Calculated properties

Measurements on La3Au3Sb4 (I-43d) find a band gap of 0.15 eV (polycrystal, optical reflectivity). Within r2SCAN+D4+SOC, La3Au3Sb4 (I-43d) is found to have a calculated maximum gap around the Fermi energy of 0.651 eV and a calculated E_gap (HOMO-LUMO) of 0.651 eV.
Within DFT (PBEsol), the point defect As_Te (next to 4 Cd) in Mg3Cd3Se4Te2 (P3m1) (1 in 8) (remark: doubtful: the moment doesn't fit the electron count, so bands are partly filled on this k-mesh) is found to have a calculated maximum gap around the Fermi energy of 0.433 eV and a calculated E_gap (HOMO-LUMO) of 0.000 eV.
Within r2SCAN meta-GGA, the point defect Ti_Sb in cuprous hexafluoroantimonate (CuSbF6) (Fm-3m) (1 in 4) is found to have a density of states within about 0.4 eV of the Fermi energy of 0.243 states/eV per atom, a spin polarization near the Fermi level of -85.54 %, a net magnetic moment of the simulation cell (spin only) of 1 μ_B and a max. atomic spin moment ms of 0.318 μ_B.
the Ti2Ag(101) surface (I4/mmm) (14.1 Å film) was studied in SG4, where its density of states within about 0.2 eV of the Fermi energy equals 0.995 states/eV per atom.
Within PBEsol+SOC, the (0001) face of diuranium trinitride (U2N3) (P-3m1) (11.3 Å film) is found to have a density of states within about 0.2 eV of the Fermi energy of 1.378 states/eV per atom, a max. atomic spin moment ms of 1.304 μ_B and a maximum absolute m_orb over all atomic sites of 1.361 μ_B.
the Ta2Au(010) surface (Fmmm) (10.6 Å film) was studied in HSE06 hybrid DFT (remark: doubtful: it includes the strain energy of another functional's geometry), where its surface energy σ equals 2.32 J/m².
Within HSE06 hybrid DFT, a neutral C interstitial in ScCoNiGe2 (I-4m2) (25-atom cell) is found to have a density of states within about 0.4 eV of the Fermi energy of 0.253 states/eV per atom, a spin polarization near the Fermi level of 2.11 %, a net magnetic moment of the simulation cell (spin only) of 7.996 μ_B and a max. atomic spin moment ms of 1.613 μ_B.
Within PET-OMat-S+D3(BJ) (machine-learned potential), the point defect Pt_Mg in zincblende magnesium selenide (1 in 27) is found to have a substitution energy of 4.32 eV.
Within r2SCAN meta-GGA, BaSrRh2Co2Sn4 (Imma) is found to have an average volume per atom of 21.7 Å³ per atom.
Within DFT (PBEsol), the (110) surface of BeHgS2 (I-42d) (5.8 Å film) is found to have an ionization energy of 6.27 eV.
Sc5Sb4Se (Immm) was studied in PET-OMat-S (machine-learned potential), where its shear modulus (VRH average) equals 35.38 GPa, its VRH-averaged elastic modulus E equals 90.41 GPa, its Poisson's ratio from the Hill-averaged bulk and shear moduli equals 0.278, its longitudinal acoustic velocity (polycrystalline average) equals 4.640 km/s, its S-wave velocity of the polycrystalline material equals 2.574 km/s and its θD^el equals 293.5 K.
Within PBEsol+DMFT, Ta3Ir2PdGaIn2 (Amm2) is found to have a maximum dynamically screened moment of a d shell in the paramagnetic state of 0.024 μ_B, a maximum equal-time d-shell moment of 0.756 μ_B and a mass enhancement m*/m of 1.002.
Within r2SCAN meta-GGA, the neutral point defect Va_Al (site 1 of 5) in Ag3Al5 (P4mm) (32-atom cell) is found to have an average outward relaxation of the first-neighbor shell around the defect of -0.038 Å and a greatest distance moved by any host atom of 0.083 Å.
Within DFT (PBEsol), the neutral point defect Va_K in Rb3KAu2Sb2 (Pm) (32-atom cell) is found to have a calculated maximum gap around the Fermi energy of 1.023 eV and a calculated E_gap (HOMO-LUMO) of 0.000 eV.
Within r2SCAN+D4, the CdZn3S2Se2(010) surface (Cm) (5.9 Å film) is found to have an ionization energy of 6.03 eV.
Measurements on CuInS2 (I-42d) find a formation enthalpy of -222 kJ/mol, or -0.574 eV per atom (give or take 0.034, from 902 to 1,110 K, by Knudsen-cell mass spectrometry). Within r2SCAN+D3(BJ), chalcopyrite copper indium disulfide (I-42d) is found to have an enthalpy of formation of -0.69 eV per atom.
Ta3NbMn2 (P4/mmm) was studied in DFT-LDA, where its density of states within about 0.2 eV of the Fermi energy equals 0.571 states/eV per atom.
Measurements on the (110) surface of TiO2 (P42/mnm) find an ionisation energy of 8.2 eV ((110) face). the rutile titanium(IV) oxide(110) surface (P4_2/mnm) (13.0 Å film) was studied in DFT-LDA, where its ionization energy equals 7.68 eV.
Within r2SCAN+rVV10, Hf5Ru4Ni (P4/mmm) is found to have an enthalpy of formation of -0.75 eV per atom.
HfTiSi (Pnma) was studied in optB88-vdW (remark: doubtful: it includes the strain energy of another functional's geometry), where its enthalpy of formation equals -0.67 eV per atom.
Within r2SCAN meta-GGA, the Hf2Pt2AlSb(110) surface (I-42d) (6.6 Å film) is found to have a calculated band gap of 0.00 eV.
the NiAs-type nickel polonide(10-10) surface (14.4 Å film) was studied in DFT (PBEsol), where its workfunction equals 4.31 eV.
YScGe2 (Pmc2_1) was studied in HSE06 hybrid DFT, where its density of states within about 0.4 eV of the Fermi energy equals 0.378 states/eV per atom.
Within rSCAN, YLuGe2O7 (C2) is found to have an electron effective mass of 0.43 m_e.
the MgNiO3(100) surface (Pnma) (5.1 Å film) was studied in r2SCAN meta-GGA, where its ionization energy equals 6.39 eV.
Ba3ScBi2O9 (P-3m1) was studied in MS0, where its density of states within about 0.4 eV of the Fermi energy equals 0.098 states/eV per atom.
The point defect Nb_Al in α2-trititanium aluminide (1 in 6) was studied in PET-OMAD-S (machine-learned potential), where its substitution energy equals 1.52 eV.
Within HSEsol, a (010)-oriented film of FeCo2B (about 10 Å thick, with Mn for the outermost Co) (remark: doubtful) is found to have a workfunction of 3.68 eV.
Within DFT (PBEsol), the TiNbFe4(10-10) surface (P-3m1) (12.1 Å film) (remark: doubtful) is found to have a net spin moment of 0.52 μ_B/atom.
A (100)-oriented film of Ba2Ag (about 12 Å thick, with Zn for the outermost Ag) was studied in HSE06 hybrid DFT, where its workfunction equals 2.70 eV.
Within HSE06 hybrid DFT, the BaZn2Sb2(100) surface (P4/nmm) (7.6 Å film) (remark: doubtful: it includes the strain energy of another functional's geometry) is found to have a surface energy σ of 0.39 J/m².
Within DFT (PBEsol), the point defect S_O in CsRb2IrO4 (I-4m2) (1 in 16) is found to have a substitution energy of 1.96 eV.